DFT results

Task: estimate the GGA-PBEsol result for K3Cr2P3S12 (P2_1/c).
Answer: cell volume per atom 26.4 Å³ per atom
In experiments on K3Cr2P3S12 (P21/c), the volume is 25.68 Å³/atom (diffraction).

Task: estimate the HSEsol result for Li3NiCoMnO6 (C2) (remark: without LO-TO splitting).
Answer: highest-frequency Γ mode without LO–TO splitting 646 cm⁻¹

Task: estimate the optB88-vdW result for CaFeSi2O6 (C2/c).
Answer: heat of formation -2.73 eV atom⁻¹
In experiments on it, the formation enthalpy is -2838.8 kJ/mol (hedenbergite, 298 K).

Task: estimate the PET-MAD, harmonic, on a structure that the potential relaxed and DFT didn't result for diamond-cubic Ge (Fd-3m) (remark: without LO-TO splitting).
Answer: highest-frequency Γ mode without LO–TO splitting 286 cm⁻¹
As measured, Ge (Fd-3m) has a highest zone-centre phonon of 301 cm⁻¹ (diamond type, Raman scattering).

Task: estimate the RPBE result for MnGeAs2 (I-42d).
Answer: heat of formation -0.02 eV atom⁻¹

Task: estimate the vdW-DF2 result for α-tricadmium diphosphide.
Answer: lattice parameter along the a axis 9.153 Å and unit cell dimension c 12.959 Å
When Cd3P2 (P42/nmc) is measured, a = 8.746 Å (tetragonal, 300 K).

Q: What does HSEsol give for KTP-type KTA?
A: The computed electronic band gap is 4.98 eV.
Experiment gives it an optical gap of 3.29 eV (along a, polarized transmission).

Q: What does rev-vdW-DF2 give for USi2 (I41/amd) (remark: in its own antiferromagnetic order)?
A: The magnetic moment per atom is 0.00 Bohr magnetons per atom.

Task: estimate the HSE06 hybrid DFT result for B11 ZrAg (P4/nmm).
Answer: heat of formation -0.12 eV atom⁻¹

Task: estimate the BEEF-vdW result for iridarsenite (iridium diarsenide).
Answer: heat of formation -0.39 eV atom⁻¹

Task: estimate the vdW-DF3-opt2 result for ilmenite NiTiO3 (R-3).
Answer: computed electronic band gap 1.04 eV

Task: estimate the r2SCAN+D4 result for AlB2-type chromium diboride.
Answer: Cr spin moment 1.85 μB
As measured, it has an ordered moment of 0.5 μB (hexagonal C32 (AlB2-type), single crystal, for Cr, neutron scattering).

Task: estimate the r2SCAN0 result for rutile (titanium(IV) oxide).
Answer: ε∞ 5.64
Measurements on it find an electronic permittivity of 7.37 (rutile, weighted mean over directions).

Task: estimate the B3LYP result for L12 FeNi3.
Answer: Fe spin moment 3.47 μB and Ni spin moment 0.96 μB
When FeNi3 (Pm-3m) is measured, the ordered moment is 2.97 μB (Cu3Au type (L1_2), for Fe, 298 K, neutron diffraction and magnetization) and the ordered moment is 0.62 μB (for Ni, neutron diffraction).

Q: What does r2SCAN+D3 give for rock-salt zirconium(III) nitride (Fm-3m)?
A: The polycrystalline shear modulus G is 161 GPa, the orientation-averaged Young's modulus is 403 GPa, the isotropic transverse contraction ratio is 0.252, the single-crystal elastic constant C11 is 577 GPa, the single-crystal elastic constant C12 is 118 GPa and the single-crystal elastic constant C13 is 118 GPa.
When ZrN (Fm-3m) is measured, the shear modulus is 153 GPa (rock salt, average shear modulus), the Young's modulus is 510 GPa (fcc), the Poisson's ratio is 0.25, the C11 is 471 GPa (rock salt) and the C12 is 88 GPa (rock salt).

Task: estimate the r2SCANh result for EuOs4Sb12 (Im-3).
Answer: cell volume per atom 23.9 Å³ per atom

Q: What does r2SCAN+rVV10 give for bismuthinite (Bi2S3) (Pnma) (remark: of the electrons alone, at long wavelengths)?
A: The refractive index n is 3.45 and the birefringence Δn is 0.512.

Q: What does revPBE+D3 give for aluminium antimonide (AlSb) (F-43m)?
A: The longitudinal elastic wave velocity is 4.72 km/s, the transverse elastic wave velocity is 2.62 km/s and the θD is 282 K.
Experiment gives it a longitudinal speed of sound of 4.91 km/s, a transverse speed of sound of 2.84 km/s and a Debye temperature of 292 K (referred to 0 K).

Task: estimate the r2SCAN+rVV10 result for osbornite (titanium(III) nitride).
Answer: single-crystal elastic constant C33 638 GPa, single-crystal elastic constant C44 180 GPa and single-crystal elastic constant C66 180 GPa
Measurements on TiN (Fm-3m) find a C44 of 163 GPa (cubic).

Q: What does PET-OMat (a learned potential that was trained on PBE), at its own relaxed structure and not DFT's give for YCu (Pm-3m)?
A: The heat of formation is -0.25 eV atom⁻¹.
When it is measured, the formation enthalpy is -39 kJ/mol.

Q: What does rVV10 give for 3R-silver gallate?
A: The heat of formation is -1.35 eV atom⁻¹.

Task: estimate the GGA-PBE result for Rb3Ta2AsS11 (Cc).
Answer: heat of formation -0.86 eV atom⁻¹

Q: What does BLYP give for Cs2In2(Te4O10)(TeO3)2 (P-1)?
A: The cell volume per atom is 20.5 Å³ per atom.
As measured, Cs2In2(Te4O10)(TeO3)2 (P-1) has a volume of 17.95 Å³/atom (298 K, diffraction).

Task: estimate the LAK result for zinc hexathiohypodiphosphate (Zn2P2S6) (C2/m).
Answer: lattice parameter along the a axis 6.034 Å, lattice parameter b 10.462 Å, unit cell dimension c 6.938 Å and β angle 106.60 °
As measured, Zn2P2S6 (C2/m) has a = 5.97 Å (on the paper's own axes).

Task: estimate the revPBE result for tellurium(IV) chloride (TeCl4) (C2/c) (remark: it relaxed far from the starting structure).
Answer: computed Eg^dir 3.26 eV

Task: estimate the CAM-B3LYP result for Rb5Li6B11O22 (C2) (structure relaxed at the r²SCAN level).
Answer: computed electronic band gap 9.15 eV

Q: What does B3LYP give for GdAl2 (Fd-3m)?
A: The Gd spin moment is 7.22 μB.

Task: estimate the PBE+D3 result for hcp Zn (P63/mmc) (remark: without LO-TO splitting).
Answer: highest-frequency Γ mode without LO–TO splitting 171 cm⁻¹
Experimentally, Zn (P63/mmc) has a highest zone-centre phonon of 4.57 THz (hcp, 80 K, Γ3+ mode).

Task: estimate the revPBE result for Mg2Si (Fm-3m).
Answer: ε∞ 15.3
In experiments on it, the electronic permittivity is 13.3.

Task: estimate the PBE+D3 result for D022 VNi3.
Answer: magnetic moment per atom 0.00 Bohr magnetons per atom

Task: estimate the MACE-MPA-0 (a learned potential that was trained on PBE), at its own relaxed structure and not DFT's result for full-Heusler Ni2VSn (remark: in space group I4/mmm).
Answer: cell volume per atom 13.8 Å³ per atom
In experiments on it, the volume is 13.74 Å³/atom (diffraction).

Task: estimate the rVV10 result for A15 V3Ir.
Answer: heat of formation -0.47 eV atom⁻¹